Simulation summary

Q: What does PET-OMat-S (machine-learned potential) give for FeAuNi2 (Pmma)?
A: The mean atomic volume is 13 Å^3/atom.

Task: estimate the DFT (LDA) result for LuNbO₄ (P-4m2, no. 115).
Answer: hole effective mass (harmonic mean over directions) 1.480 m_0

Q: What does DFT-PBEsol give for stannite-type Cu₂CdSnSe₄ (biaxially strained by +1% in the (001) plane) (remark: doubtful)?
A: The out-of-plane strain normal to (001) is -1.296 %.

Q: What does DFT-PBE give for WSiC₂ (P6₃mc, no. 186)?
A: The ρ_calc is 8.308 g cm⁻³, the ⟨dNN⟩ is 1.940 Å, the lattice parameter along the a axis is 3.108 Å, the lattice parameter c is 11.27 Å and the average distance from the W site to its 4 nearest neighbors is 2.064 Å.

Task: estimate the PBE0@PBE result for demicheleite-(Cl) (BiSCl).
Answer: calculated smallest valence-to-conduction band gap at the same k-point 3.200 eV
In experiments on it, the band gap is 1.89 eV (experimental value quoted from Springer Materials).

Task: estimate the optB88-vdW result for Hf₂Zr₂C₃As (R-3m, no. 166).
Answer: density of states within about 0.2 eV of the Fermi energy 0.201 states/eV per atom

Task: estimate the DFT-PBE result for orthorhombic Mo₂C (-3% uniaxial deformation along [100]).
Answer: mean atomic volume 12 Å^3/atom

Q: What does DFT-PBE give for CSi9 (I-4)?
A: The incompressibility is 104 GPa.

Q: What does GFN1-xTB (tight binding) give for Ga₂Al₂BP₅ (R3m, no. 160) (-4.5% [11-20] uniaxial strain, lateral dimensions fixed)?
A: The E_strained − E_unstrained is 18.30 meV per atom and the σ (uniaxial, tension positive) is -6.882 GPa.

Task: estimate the DFT-PBE result for CuZr2 (I4/mmm).
Answer: density of states within about 0.2 eV of the Fermi energy 0.610 states/eV per atom and average Fermi velocity 3.998 10⁵ m/s

Q: What does DFT-PBEsol give for ordered Ga₀.₂Al₀.₈P (R3m, no. 160)?
A: The lowest ω_opt(Γ) (< 0 if imaginary) is 65.15 cm^-1.

Q: What does DFT-r2SCAN give for a sheet of InSbSeTe2 (remark: doubtful)?
A: The CBM depth below vacuum is 5.2 eV.

Task: estimate the DFT-PBEsol result for LiHNb2O6 (R3) (at 6 GPa).
Answer: hole effective mass (harmonic mean over directions) 1.628 m_0

Q: What does PBE+D3(BJ) give for VPtTe₄ (P2/m, no. 10)?
A: The mean atomic volume is 25 Å^3/atom.

Q: What does HSE06@PBE give for ordered Ge₀.₂₅Si₀.₇₅C (P3m1, no. 156) (+1.5% (0001) biaxial strain, out-of-plane dimension fixed)?
A: The calculated Eg is 2.9 eV.

Task: estimate the PET-OMAD-S (machine-learned potential) result for Al₅InN₆ (P31m, no. 157) (biaxially strained by +3% in the (0001) plane).
Answer: E_strained − E_unstrained 23.60 meV per atom and average in-plane normal stress (+ tensile, − compressive) 10.64 GPa